Simulation summary

MgV4AlC2 (space group P-6m2, No. 187), (11-20) face, 4.4 Å slab; PET-OMat-S (machine-learned potential); γ_surf: 2.44 J/m^2
BaZnSe2 (space group P4_2/m, No. 84), (101) face, 12.8 Å slab; PBEsol; CBM depth below vacuum: 3.25 eV
Hf5Co4Pd (space group P4/mmm, No. 123), (110) face, 8.8 Å slab; PBEsol; D(E) averaged from about 0.2 eV below to about 0.2 eV above E_F: 0.753 states/eV per atom; spin polarization around the Fermi energy: 4.80 %; highest spin magnetic moment among all atomic sites: 0.296 Bohr magnetons
KCu2NbSe4 (space group Pm, No. 6), arsenic replacing selenium (AsSe) (next to 1 Cu and 1 Nb), substitution level 1/16; HSE06; calculated largest eigenvalue gap in the neighborhood of the Fermi level: 1.156 eV; calculated ε(lowest unoccupied) − ε(highest occupied): 0.954 eV; cell spin magnetic moment: 1 Bohr magnetons; highest spin magnetic moment among all atomic sites: 0.327 Bohr magnetons
Cs6RbKAu4P4 (space group Cm, No. 8); r²SCANh; calculated bandgap: 1.45 eV
HfPd6In (space group P4/mmm, No. 123); SOGGA (remark: doubtful: the average over energy may be far from the value at the Fermi level itself, and can even change the other way); D(E) averaged from about 0.4 eV below to about 0.4 eV above E_F: 0.493 states/eV per atom
Ga5AlN5As (space group P3m1), Cd substituting for Ga (site 1 of 5), 1 in 20; MACE-MPA-0+D3(BJ) (machine-learned potential); substitutional energy: 2.27 eV
TiNb3Co7Cu (space group R3m, No. 160), lithium replacing copper (LiCu), substitution level 1/4; r2SCAN; substitutional energy: 0.75 eV
MgSn2O3 (space group Pmmn), neutral Mg vacancy, 24-atom cell, from the pure elements; LAK (remark: doubtful: it includes the strain energy of another functional's geometry); formation energy E_f: 4.94 eV
chalcopyrite CuAlS2 (space group I-42d, No. 122), antimony replacing copper (SbCu), substitution level 1/10; optB86b-vdW (remark: doubtful: it includes the strain energy of another functional's geometry); substitutional energy: 3.05 eV
NiGa2O4 (space group Imma, No. 74), phosphorus replacing oxygen (PO) (next to 3 Ga and 1 Ni), substitution level 1/16; HSE06 (remark: not the ground state; doubtful: it includes the strain energy of another functional's geometry); substitutional energy: 6.38 eV
ordered PbS0.75Se0.25 (space group P-1, No. 2), neutral selenium monovacancy (VSe), 32-atom supercell, elemental reference states; PBEsol (remark: doubtful); formation energy E_f: 1.99 eV
Rb3PtO4 (space group I4/mmm); r²SCAN+rVV10; D(E) averaged from about 0.4 eV below to about 0.4 eV above E_F: 0.940 states/eV per atom
MgY4Ag5 (space group P4/mmm, No. 123), neutral silver monovacancy (VAg) (site 1 of 3), 40-atom supercell, elemental reference states; PBEsol; formation energy E_f: 1.51 eV
CaSnN2 (space group R-3m); PBEsol; calculated bandgap: 1.65 eV [expt.: band gap = 2.3 eV (UV-vis diffuse reflectance)]
Hf5ZrN5 (space group C2/m, No. 12), neutral nitrogen monovacancy (VN) (site 1 of 3), supercell of 33 atoms; vdW-DF2; D(E) averaged from about 0.4 eV below to about 0.4 eV above E_F: 0.391 states/eV per atom
VFe2Zn3 (space group P4/mmm); PBEsol; volume per atom: 12.4 Å3/atom
Ta4NbWP6 (space group Imm2, No. 44), neutral phosphorus monovacancy (VP) (next to 2 Nb, 3 Ta and 1 W), 36-atom supercell, elemental reference states; r2SCAN; formation energy E_f: 4.46 eV
Hf2SSe3, As substituting for S in a sheet, 12.5% As; HSE06; work function: 6.03 eV
Zr5Se4 (space group I4/m, No. 87); PBEsol; D(E) averaged from about 0.4 eV below to about 0.4 eV above E_F: 0.645 states/eV per atom
Y3PdIn2Al3 (space group P-62m, No. 189), (10-10) face, 18.5 Å slab; r2SCAN; work function: 3.54 eV
W4Se3Te5 (space group Cm); LDA; calculated bandgap: 0.80 eV
Gd2BiO2 (space group I4/mmm); PBEsol; a-axis lattice constant: 3.870 Å; lattice parameter c: 13.50 Å [expt.: a = 3.918 Å (powder)]
Ti6Cu4InPb5 (space group Amm2, No. 38); HSE06; D(E) averaged from about 0.4 eV below to about 0.4 eV above E_F: 0.501 states/eV per atom